Calculated properties

Calculations on MgZnAl2GeTe3 in Pc with DD-r2SCANH with spin-orbit coupling yield an offset of the lowest direct gap above the band gap computed with DD-r²SCANH of 0.01 eV. Calculations on the (001) surface of Ru2AlSi2 in P4/mmm with r²SCAN yield a vacuum work function of 4.5 eV. Calculations on the (100) surface of beta-PtO2 in Pnnm with r²SCAN yield a specific surface energy of 2.0 J/m². With r²SCAN, we obtain for a (110)-oriented La3CBi surface in Cmmm, #65 a vacuum work function of 2.9 eV. Calculations on Ti3O in P-31c, #163 with r2SCAN+rVV10 yield an atomic volume of 13 Å^3/atom. As measured, it has a volume of 13.72 Å³/atom (diffraction). With HSEsol, we obtain for InZn8Mg3Te12 in P1, #1 a calculated E_gap with SO coupling of 1.00 eV, a ρ of 5.20 g/cc and a decomposition energy ΔE_d (compound minus competing phases) of 48 meV atom⁻¹. With r2SCAN+rVV10, we obtain for MgPb2CaTe2O12 in P-3, #147 a ρ of 6.65 g/cc, a decomposition energy ΔE_d (compound minus competing phases) of 27 meV atom⁻¹ and a cohesion energy of 4.35 eV/atom. With r²SCAN, we obtain for a (10-14)-oriented HfScN2 surface in R-3m, #166 a vacuum work function of 1.9 eV. Calculations on FrCa8Ga9Ta2Si6TeO42 in C2 with r2SCANh yield a total magnetic moment per atom of 0.0 μB per atom. Calculations on ordered Sn0.025Ge0.625Si0.35 in P-4, #81 with r²SCAN yield an atomic volume of 22 Å^3/atom. Calculations on PrAcAl2O6 in Fm-3m with HSE (remark: 4f levels left out) yield a calculated energy gap of 4.8 eV. With r2SCAN+U, we obtain for Ce3P4O16 in P-1, #2 an atomic volume of 12 Å^3/atom.